formula & symmetry & case & theory & remark & result & observed \\
\hline
tetragonal CoPt$_{2}$Zn & P4/mmm, No. 123 & - & DFT (r2SCAN) & - & magnetic moment 0.0 μB per atom & - \\
Mg2TaBO6 & Pnma & (021) surface & DFT (r2SCAN) & - & ionization energy 6.3 eV & - \\
ScOI & P4/m & - & hybrid DFT (HSE06) & - & theoretical band gap 3.4 eV & - \\
triclinic Zn$_{4}$GaAl$_{5}$S$_{12}$ & P1, No. 1 & (110) surface & DFT (r2SCAN) & - & surface energy 0.6 J/m² & - \\
sillenite-type Bi$_{12}$TiO$_{20}$ & - & - & DFT (r2SCAN) & - & volume 16 Å³ per atom & volume = 16.09 Å³/atom (293 K, diffraction) \\
Li5Ag4AuSc6In4O20 & C2/m & Cd on In's site & a hydrogen-like model (on r²SCAN's band mass) & a hydrogen-like estimate & dopant acceptor level above the valence-band top 0.11 eV; defect's deepest level, from the nearer band edge 0.11 eV & - \\
monoclinic TlCuZn$_{14}$S$_{16}$ & Cm, No. 8 & - & r²SCANh & - & density 4.42 g/cm³ & - \\
orthorhombic CdPt$_{2}$Ru$_{3}$O$_{12}$ & Cmmm, No. 65 & - & DFT (r2SCAN) & - & density 8.30 g/cm³; energy above competing phases 71 meV/atom; cohesive energy 4.55 eV/atom; states at Fermi level 0.46 per eV per atom & - \\
trigonal Li$_{2}$HfCl$_{6}$ & P-31m, No. 162 & - & HSE06+D3 & - & magnetic moment 0.0 μB per atom & - \\
rhombohedral SrCu$_{2}$Al & R-3m, No. 166 & (11-26) surface & DFT (r2SCAN) & - & surface energy 1.0 J/m² & - \\
Mg3Co2 & P4132 & - & DFT (r2SCAN) & - & lead of parallel spins over the best other order 64 meV per magnetic atom & - \\
monoclinic NdTm$_{3}$S$_{6}$ & P2$_{1}$/m, No. 11 & (30-1) surface & DFT (r2SCAN) & 4f levels left out & ionization energy 6.3 eV & - \\